Task: estimate the WC result for GaAl₂B₆ (R3̄m).
Answer: DOS within ~0.4 eV of E_F 0.131 states/eV per atom

Q: What does GGA-PBEsol give for ZnW₂O₄ (Fd3̄m) (-1.5% biaxial strain in the (111) plane)?
A: The calculated band gap is 0.00 eV.

Q: What does GGA-PBEsol give for AgRu2 (I4/mcm)?
A: The ρ is 11.04 g/cm³, the mean distance to the closest neighbouring atom is 2.301 Å, the length of lattice vector a is 6.105 Å, the lattice parameter c is 5.003 Å and the average Ru-site bond length (15 nearest neighbors) is 2.998 Å.

Q: What does PET-OMat-S (machine-learned potential) give for RuZrSe (F4̄3m) (on the lattice of ZrRuTe)?
A: The min. optical phonon freq. at Γ (imag. as negative) is 122.9 cm-1.

Task: estimate the PET-OMat-S (machine-learned potential) result for Ag5Si (P-62m).
Answer: volume per atom 17.2 Å³ per atom

Task: estimate the r2SCAN+D3(BJ) result for In₃Pd₃Pt₃Sc₂Zr (Imm2) (+2% biaxial strain in the (100) plane).
Answer: DOS within ~0.4 eV of E_F 0.488 states/eV per atom, elastic strain energy 9.625 meV/atom and mean biaxial stress (tension positive) 4.238 GPa

Task: estimate the GGA-PBEsol result for LiCsSe (P4/nmm).
Answer: calculated band gap 2.40 eV

Q: What does r²SCAN give for Na₆K₃As₂P (Immm)?
A: The volume per atom is 24.1 Å³ per atom.

Task: estimate the mBEEF result for TiPdAu2 (Pmmn).
Answer: DOS within ~0.2 eV of E_F 0.566 states/eV per atom

Q: What does SG4 give for CdMgTe₂ (P4̄m2) (+1.2% biaxial strain in the (001) plane)?
A: The calculated band gap is 1.42 eV.

Q: What does LDA give for Ga₂In₃N₄As (R3m)?
A: The DOS within ~0.2 eV of E_F is 0.044 states/eV per atom.

Q: What does GGA-PBEsol give for Sn₃Ge₃S₃Te₂Se (Cm)?
A: The polycrystalline transverse sound velocity is 2.184 km/s and the elastic Debye temperature θ_D is 248.8 K.

Task: estimate the MACE-MPA-0+D3(BJ) (machine-learned potential) result for Ba2AsPS6 (R3) (remark: doubtful; without LO-TO splitting).
Answer: highest-frequency Γ mode without LO–TO splitting 577 cm-1

Task: estimate the r2SCAN+rVV10 result for germanium(II) selenide (R3̄m) (on the lattice of GeTe) (remark: without LO-TO splitting).
Answer: highest-frequency Γ mode without LO–TO splitting 221 cm-1
In the lab, unstrained GeSe (gamma, hexagonal layered, P63mc) shows a highest zone-centre phonon of 269 cm⁻¹ (Raman spectroscopy).

Q: What does r2SCAN+D3(BJ) give for Zn₃Mg₂O₅ (R3m)?
A: The average electron effective mass is 0.28 m0.

Task: estimate the GGA-PBEsol result for Ru₄ZrMg (F4̄3m) (+3% biaxial strain in the (001) plane) (remark: without LO-TO splitting).
Answer: highest-frequency Γ mode without LO–TO splitting 310 cm-1

Q: What does GGA-PBEsol give for Ga₃AlP₂Sb₂ (C2) (-1% biaxial strain in the (100) plane) (remark: doubtful)?
A: The ε_∞ (isotropic average) is 13.14 and the n_avg (long-wavelength limit, mean over directions) is 3.625.

Q: What does r2SCAN+D3(BJ) give for PtHf₂S₄Se₂ (P3m1)?
A: The hole effective mass (harmonic mean over directions) is 1.258 m0.

Task: estimate the PBEsol+D3(BJ) result for GaInAg₂Te₄ (I4̄) (at 8 GPa).
Answer: calculated band gap 0.70 eV
Measurements on AgGa0.5In0.5Te2 (alloy, I-42d) find a band gap of 1.16 eV (film, 295 K, optical absorption edge).

Task: estimate the GGA-PBEsol result for GaAl6BN8 (P-4m2) (remark: doubtful).
Answer: hole effective mass (harmonic mean over directions) 0.633 m0

Task: estimate the PET-OMat-S (machine-learned potential) result for antiperovskite AlLa₃C.
Answer: formation energy -0.23 eV/atom

Q: What does rVV10 give for NiPt₂CoFe₂ (P4mm) (remark: doubtful: it includes the strain energy of another functional's geometry)?
A: The formation energy is -0.06 eV/atom.

Q: What does r2SCAN+D3(BJ)-ATM give for HfZrZnIn (I4/mmm) (at 15 GPa)?
A: The volume per atom is 17.6 Å³ per atom.

Q: What does r²SCAN give for Al₃P₂As (P3m1) (-0.75% uniaxial strain along [1-100])?
A: The length of lattice vector a is 3.897 Å, the lattice parameter c is 9.607 Å, the ρ is 2.848 g/cm³, the mean distance to the closest neighbouring atom is 2.379 Å, the shortest Al–neighbor distance in the first coordination shell is 2.369 Å and the distance from Al to its farthest first-shell neighbor is 2.452 Å.

Q: What does r²SCAN give for Si₃Ge₂Sn (I4̄m2)?
A: The average electron effective mass is 0.28 m0.

Q: What does GFN1-xTB (tight binding) give for Ge₇Si (Cm)?
A: The volume per atom is 24.1 Å³ per atom.

Task: estimate the GGA-PBEsol result for bismuth orthoarsenate (I4₁/a).
Answer: min. optical phonon freq. at Γ (imag. as negative) 79.65 cm-1

Task: estimate the HSE result for BaPt3 (R-3m) (-4.5% uniaxial strain along [11-20], other dimensions held) (remark: without LO-TO splitting).
Answer: highest-frequency Γ mode without LO–TO splitting 207 cm-1

Task: estimate the r²SCAN result for Zn₂AuTa₃ (P4/mmm).
Answer: formation energy -0.05 eV/atom

Q: What does RPA@PBEsol give for Ta₂CO (P4/mmm) (remark: doubtful: it includes the strain energy of another functional's geometry)?
A: The formation energy is -0.90 eV/atom.

Task: estimate the r²SCAN result for Cu₄ScLuO₈ (I4̄).
Answer: volume per atom 10.2 Å³ per atom

Task: estimate the r²SCAN result for PbCdGeO₄ (Pmc2₁) (+1.6% biaxial strain in the (100) plane).
Answer: distance from Ge to its farthest first-shell neighbor 2.007 Å and ε_⊥ (normal to the (100) plane) -0.981 %